First-principles data

| Compound | Symmetry | Method | Remark | Result | experimental value |
|---|---|---|---|---|---|
| NpBi3 | Pm-3m | DFT-r2SCAN | - | total magnetic moment per atom 0.00 μB/atom | - |
| Ba₂BiInSe₅ | Cmc2₁, no. 36 | r2SCAN+rVV10 | without LO-TO splitting | highest phonon wavenumber at q = 0 (without LO–TO splitting) 237 1/cm | - |
| β-Pt₂Si | - | Meep, on r2SCAN | - | wire-grid PER at 365 nm 25.8 dB; wire-grid transmittance T at λ = 365 nm 65 % | - |
| CsErCdTe₃ | Cmcm, no. 63 | r2SCAN+rVV10 | - | V/N 36.4 A^3/atom | volume = 36.59 Å³/atom (293 K, diffraction) |
| Na₂AuP | Cmcm, no. 63 | AMSET without the carriers' screening of phonons (r2SCAN's bands fitted to HSE06's, with spin-orbit coupling) | - | relative contribution of polar optical phonons to hole scattering in the pure crystal at 600 K 92 %; ratio of the maximum p-type power factor along the best axis to the worst-axis power factor at the same carrier concentration (AMSET, 600 K) 15.5; peak thermoelectric power factor (PF) for holes along the most favorable axis calculated with AMSET at 600 K 34.4 μW/(cm K²); AMSET-predicted p-type electrical conductivity at a carrier density of 10¹⁹ cm⁻³ and T = 600 K 17 S/cm; AMSET-calculated mobility at 600 K for a hole concentration of 10¹⁹ cm⁻³ 10 cm²/(V s) | - |
| Pt₈Si₂B(201̄) surface | C2/m, no. 12 | DFT-r2SCAN | - | E_surf 1.75 J/m² | - |
| Nb₃Mo₂Ru | Cmmm, no. 65 | phonons alone in r2SCAN, at 300 K | - | conduction-electron mean free path at 300 K calculated with r2SCAN plus any correction for spin-orbit interaction 9.9 nm; phonon-limited electrical resistivity at 300 K 13.06 μΩ·cm | - |
| Sc₅Ti₃N₈ | R3̄m, no. 166 | DFT-r2SCAN | - | enthalpy of formation -2.10 eV atom⁻¹ | - |